With DFT-PBE, we obtain for NaLi2F3 (I4/mmm) (-2% uniaxial strain along [001]) a volume of 10.1 Å3/atom.

In the lab, InGaS3 (P61) shows a band gap of 2.73 eV (imaging spectroscopic ellipsometry). Calculations on InGaS3 (R3c) with HSE06@PBE (remark: doubtful: the step to a band edge, which was taken from another method's bands, may not hold here) yield a calculated E_g of 0.93 eV.

With DFT-r2SCAN, we obtain for Mg3Al4 (C2/m) (-1% biaxial strain in the (001) plane) a total density of states (TDOS) at E_F of 0.369 states/eV per atom.

Calculations on YScIn2N4 (Pmm2) (uniaxial ε_[100] = +1.6%, ε_⊥ = 0) with mBJ yield a calculated lowest direct band-gap energy E_dir of 2.246 eV.

With GW (G₀W₀@PBE), we obtain for Ge3TiO8 (P2/m) a calculated E_g of 3.20 eV.

Calculations on Hf2NbN3 (Cmcm) with r2SCAN+rVV10 (remark: doubtful: it includes the strain energy of another functional's geometry) yield an E − E(I4/mmm ordering) of 8.673 meV atom⁻¹.

Experimentally, MgTi2O5 (Cmcm) has a = 3.745, b = 9.728, c = 9.99 Å (diffraction, on the paper's own axes). Experimentally, unstrained MgTi2O5 (Cmcm) has a density of 3.58 g/cm³. With DFT-PBE, we obtain for karrooite (MgTi2O5) (Cmcm) (+1% biaxial strain in the (001) plane) a lattice parameter along the a axis of 3.792 angstrom, a unit cell dimension b of 9.912 angstrom, a cell length c of 10.04 angstrom, a density of 3.521 g cm⁻³, an average nearest-neighbor distance ⟨d_NN⟩ of 1.911 angstrom and a shortest Ti–neighbor distance in the first coordination shell of 1.824 angstrom.

With DFT-PBEsol, we obtain for SnGe2O6 (C2/c) a volume of 13.4 Å3/atom.

With DFT-PBEsol, we obtain for Ge3SSe2 (Immm) a softest optical mode frequency at q = 0 (negative if unstable) of -100.8 1/cm.

Calculations on orthorhombic LaTaO4 ((001) plane strained biaxially by +0.5%) with DFT (LDA) yield a maximum first-shell bond length around lanthanum of 2.893 angstrom.

With LAK, we obtain for alarsite (AlAsO4) (lattice fixed to that of AlPO4) (remark: doubtful) a hole effective mass m_h* harmonically averaged over directions of 4.285 m_e.

In experiments on Ag (Fm-3m), the bulk modulus is 105 GPa (adiabatic). With PW91, we obtain for Ag (Fm-3m) a K_0 of 92 GPa.

With r2SCAN+D3(BJ)-ATM, we obtain for a two-dimensional (2D) nanosheet of SnSeS (biaxial strain ε_∥ = +3%) an electron affinity of 5.41 eV.

With revPBE, we obtain for Pb2TiSnO6 (I4mm) (+1.5% biaxial strain in the (001) plane) a m_e* of 0.81 m_e.

Calculations on alpha-GeS (uniaxial strain ε = -2% along [001]) with rev-vdW-DF2 yield a m_e* of 0.26 m_e.

With DFT-PBE, we obtain for Ti3GeO8 (Cmmm) (-1.2% biaxial strain in the (010) plane) a lattice parameter along the a axis of 6.430 angstrom, a unit cell dimension b of 6.546 angstrom, a cell length c of 5.845 angstrom, a density of 4.647 g cm⁻³, an average nearest-neighbor distance ⟨d_NN⟩ of 1.924 angstrom and a shortest Ge–neighbor distance in the first coordination shell of 1.910 angstrom.

Calculations on BaPbSn2O6 (P4/mmm) with DFT-r2SCAN yield a calculated lowest direct band-gap energy E_dir of 2.636 eV.

With DFT (LDA), we obtain for ScIn3O6 (P-3m1) (remark: doubtful) a hole effective mass m_h* harmonically averaged over directions of 2.380 m_e.

Calculations on AlGaCO (R3m) with MACE-MPA-0 (machine-learned potential) (remark: without LO-TO splitting) yield an ω_max(Γ) of 659 1/cm.

Calculations on In2PSb (P-4m2) with PET-MAD-S 1.6 (machine-learned potential) yield an elastic tensor component C44 of 32.39 GPa.

Calculations on SnGe7Si4 (P3m1) ((0001) plane strained biaxially by +2%) with DFT-PBEsol yield a lattice parameter along the a axis of 4.073 angstrom, a cell length c of 19.66 angstrom, a density of 4.346 g cm⁻³, an average nearest-neighbor distance ⟨d_NN⟩ of 2.454 angstrom, a shortest Ge–neighbor distance in the first coordination shell of 2.411 angstrom and a maximum first-shell bond length around germanium of 2.489 angstrom.

Calculations on BaSrMo2O6 (P4/mmm) ((001) plane strained biaxially by -1.2%) with PET-OMat-S (machine-learned potential) yield a strain energy of 2.420 meV atom⁻¹ and an average in-plane stress (tensile positive) of -2.425 GPa.

With DFT-PBEsol, we obtain for Ti2GeSi3 (P2/c) (biaxially strained by +2% in the (001) plane, cell otherwise fixed) a calculated E_g of 0.00 eV.

With GFN1-xTB (tight binding), we obtain for SnSi7Ge8 (Cm) (-1.2% biaxial strain in the (100) plane) a volume of 23.2 Å3/atom.

Calculations on Sn2PtS4Se2 (P3m1) (pressure: 3 GPa) with PBE+D3(BJ) yield a change in cell volume of -6.918 %.

With CHGNet 0.3.0 (machine-learned potential), we obtain for TaSbO5 (I4mm) a modulus of rigidity (Hill average) of 45.90 GPa, a VRH-averaged elastic modulus E of 121.6 GPa, an elastic tensor component C11 of 237.6 GPa, an elastic tensor component C12 of 136.5 GPa, an elastic tensor component C13 of 74.49 GPa and an elastic tensor component C33 of 111.4 GPa.

In experiments on RbCl (Fm-3m), the density is 2.8222 g/cm³ (single crystal, 222 K) and a = 6.54 Å (rock salt, 298 K). Calculations on rock-salt RbCl with DFT-PBEsol yield a density of 2.877 g cm⁻³, an average nearest-neighbor distance ⟨d_NN⟩ of 3.268 angstrom, a lattice parameter along the a axis of 6.535 angstrom and a mean Rb-site bond distance (CN = 6) of 3.268 angstrom.

Calculations on NbTiN2 (C2) with DFT-PBEsol yield a calculated E_g of 0.00 eV.

With DFT (LDA), we obtain for NiSi2 (Fm-3m) (uniaxial strain ε = -1.5% along [001]) a density of states N(E) averaged over approximately E_F ± 0.2 eV of 0.290 states/eV per atom, an avg. Fermi velocity v_F of 6.523 10⁵ m/s, a strain energy of 0.708 meV atom⁻¹ and a tension-positive uniaxial stress of -1.429 GPa.

Calculations on TiMoN2 (P-6m2) with PET-OMAD-S (machine-learned potential) yield a volume of 9.6 Å3/atom.

Calculations on GeSi2O6 (C222) (uniaxial strain ε = +1.5% along [010]) with PET-OMAD-S (machine-learned potential) yield a volume of 14.7 Å3/atom.

With r2SCAN+D3(BJ), we obtain for In4AsSb2P (Pm) a calculated E_g of 0.00 eV.